Simulation summary

Crystal & Symmetry & Case & Functional & Remark & Result & observed \\
\hline
TlBiS2 & R-3m & at 1 GPa & r²SCAN & doubtful & static permittivity 87.2 & - \\
HgAsP & R3m & - & LDA+SOC & doubtful: it includes the strain energy of another functional's geometry & energy of formation 0.13 eV per atom & - \\
TaNbMoAl & P4mm, #99 & - & r²SCAN & - & resistivity from phonons at 300 K (in the basal plane) 24.26 μΩ cm; resistivity from phonons at 300 K (along c) 50.53 μΩ cm; electron-phonon coupling constant λ 0.374; electrons' mean free path at 300 K 5.471 nm & - \\
Ca2Pd3Si & R-3m & -1% biaxial strain in the (11-20) plane & r²SCAN & without LO-TO splitting & top optical phonon 284 cm⁻¹ & - \\
RuB & P-6m2 & -2% biaxial strain in the (10-10) plane & GGA-PBEsol & - & volume 9.7 Å³ per atom & - \\
CuBiZrS4 & Imma & - & r²SCAN & - & lattice constant a 7.525 Å; lattice constant b 7.606 Å; lattice constant c 10.92 Å; density 5.230 g/cm³; mean distance to the nearest neighbour 2.437 Å; shortest distance from Zr to its first shell of neighbours 2.564 Å & - \\
MgZn$_3$O$_4$ & Amm2, #38 & - & optB88-vdW & - & calculated smallest direct gap 1.364 eV & MgZn3O4 (alloy, P63mc): band gap 3.83 eV (film, optical absorption) \\
Gd2O3 & R-3c & - & GGA-PBEsol & - & density 8.050 g/cm³; mean distance to the nearest neighbour 2.262 Å; lattice constant a 5.860 Å; lattice constant c 15.09 Å; mean distance from Gd to its 6 nearest neighbours 2.317 Å & Gd2O3 (Ia-3): density 7.47 g/cm³ \\
AlGa$_3$Sb$_2$As$_2$ & P3m1, #156 & at 4 GPa & GGA-PBEsol & - & volume 24.2 Å³ per atom & - \\
PtPdTe$_3$Se & Cm, #8 & - & r2SCAN+D3(BJ) & - & volume 23.3 Å³ per atom & - \\
stannite-type Cu$_2$CdGeTe$_4$ & - & -0.8% uniaxial strain along [001] & r²SCAN & - & mean transverse strain 0.300 % & - \\
Y2SeH4 & R-3m & on the lattice of Y2SH4 & WC & - & calculated band gap 0.97 eV & - \\
KRhF$_6$ & R$\bar{3}$, #148 & - & r²SCAN & doubtful: two programs disagree under PBEsol & density 3.265 g/cm³; lattice constant a 5.407 Å; mean distance from the K site to its 6 nearest neighbours 2.699 Å & a = 7.46 Å (powder XRD) \\
In$_2$Ge$_2$Ga$_2$Te$_3$Se$_3$ & Amm2, #38 & - & HSE & doubtful: the cell and its end members may not have kept one structure & energy of mixing from InGeGaTe3 and InGeGaSe3 in the I4mm structure 13.08 meV/atom & - \\
VTiGe4 & C2/m & - & GGA-PBEsol & without LO-TO splitting & top optical phonon 263 cm⁻¹ & - \\
Cu$_3$Zn & Pmm2, #25 & - & MS-PBEl & - & energy of formation -0.06 eV per atom & Cu3Zn (phase not stated): formation enthalpy -30.1 kJ/mol (298 K) \\